Calculated properties

Compound & Space group & System & Method & Result & measured \\
\hline
NaAlSiS4 & I-4 & - & PET-OMAD-S (machine-learned potential) & E$_{f}$ -0.98 eV per atom & - \\
C20H14N2 & P-1 & at 1 GPa & HSE06+D3 & computed energy band gap 2.78 eV & - \\
Ge$_{2}$NZr$_{6}$ & P$\bar{3}$1m, trigonal & -1% biaxial strain in the (11-20) plane & r2SCAN+SOC & electronic DOS in a window of about ±0.2 eV centered on the Fermi energy 0.679 states/eV per atom & - \\
Al$_{5}$Ga$_{2}$P$_{7}$ & R3m, rhombohedral & +2% uniaxial strain along [11-20] & DFT-PBEsol & orientationally averaged effective hole mass (harmonic average) 0.327 m_0; strain energy 3.077 meV/atom; uniaxial stress (tension positive) 2.441 GPa & - \\
Ba$_{2}$OTe & P4/nmm, tetragonal & - & DFT-PBEsol & compression modulus 39 GPa & - \\
zirconium molybdate & C2/m, monoclinic & +0.8% uniaxial strain along [001] & r2SCAN+D3(BJ) & mean atomic volume 14.6 Å³/atom & unstrained ZrMo2O8 (C2/c): volume 13.00 Å³/atom (diffraction) \\
PdSe$_{3}$Sn & C2/m, monoclinic & - & DFT (r2SCAN) & computed energy band gap 0.83 eV & - \\
N$_{4}$TaZr$_{4}$ & I4/m, tetragonal & +1% biaxial strain in the (001) plane & BEEF-vdW & mean atomic volume 13.3 Å³/atom & - \\